First-principles data

GGA-PBE run on Br6Ca2Pb (P-3m1) finished: elastic stiffness c13 = 29.03 GPa, elastic stiffness c33 = 36.33 GPa, elastic stiffness c44 = 19.02 GPa
r²SCAN run on La3Mg (Pm-3m) (remark: doubtful) finished: electronic DOS in a window of about ±0.2 eV centered on the Fermi energy = 1.182 states/eV per atom
GGA-PBEsol run on alpha-NiS (P63/mmc), -2.4% biaxial strain in the (0001) plane (remark: without LO-TO splitting) finished: highest-frequency Γ mode without LO–TO splitting = 298 cm⁻¹; vs measured: unstrained NiS (R3m): highest zone-centre phonon = 370 cm⁻¹ (Raman)
GGA-PBEsol run on Al2As2BiGa (P3m1) finished: lowest zone-center optical phonon frequency (negative if imaginary) = 37.33 cm⁻¹
GGA-PBE run on AgAuInPd3 (P3m1) finished: E_form = -0.3 eV atom⁻¹
GGA-PBEsol run on HfSnO4 (Pmma), -4.5% biaxial strain in the (100) plane finished: calculated band gap E_g = 3.2 eV
revTPSS run on Cs2Ga2Br3Cl3 (Fmm2) finished: calculated band gap E_g = 1.3 eV
GGA-PBE run on Cd2Hg2S3Se (P3m1), +2% biaxial strain in the (10-10) plane finished: c-axis lattice parameter = 14.19 Å, ρ_calc = 5.960 g/cm³, average nearest-neighbor distance ⟨d_NN⟩ = 2.607 Å, minimum first-shell distance around Hg = 2.608 Å, longest Hg bond length in the first coordination shell = 2.737 Å, out-of-plane strain normal to (10-10) = -2.079 %